Simulation summary

At the HSE06 hybrid DFT level, Ba3Sn6As4S15 (R3m) shows a calculated energy gap of 2.11 eV.
According to r2SCAN meta-GGA, KTaMo2O9 (Cm) has a calculated minimum vertical gap between the valence and conduction bands of 3.08 eV.
According to r2SCAN meta-GGA, GaAsO$_4$ (C222$_1$) has a mass density of 3.90 g/cm3, an energy relative to the most stable decomposition products of 13 meV/atom and an atomization energy per atom of 4.48 eV atom⁻¹. In experiments on GaAsO4 (hexagonal, P3121), the density is 4.2 g/cm³ (calculated from X-ray cell).
At the isotropic Eliashberg theory in r²SCAN level, Li3MgSn4 (P4/mmm) shows an isotropic Eliashberg T$_c$ (r2SCAN) of 1.2 K.
At the rev-vdW-DF2 level, InSCl (R$\bar{3}$m) shows a mass density of 4.07 g/cm3.
According to vdW-DF-cx, HgCdI4 (Pban) has a formation energy of -0.38 eV atom⁻¹.
According to DFT (PBEsol), WGa$_3$Be$_2$La$_3$O$_{14}$ (P321) has a mass density of 6.21 g/cm3.
At the r2SCAN meta-GGA level, Tc$_2$Th (P6$_3$/mmc) shows a v$_F$ of 3.82 10⁵ m/s.
According to r²SCAN+rVV10, Bi$_5$HfLa$_3$ (P6$_3$/mcm) has an atomic volume of 30.1 Å3/atom. When Bi5HfLa3 (P63/mcm) is measured, the volume is 29.77 Å³/atom (293 K, diffraction).
At the r2SCAN meta-GGA level, ZnNi$_2$Ti (Fm$\bar{3}$m) shows a net magnetization of 0.00 μ_B/atom.
According to r2SCAN meta-GGA, Be$_4$Rh$_2$SrP$_2$ (P4/mmm) has a formation energy of -0.67 eV atom⁻¹.
At the r²SCAN+rVV10 level, ZrICl (Pm) shows a calculated minimum vertical gap between the valence and conduction bands of 0.52 eV.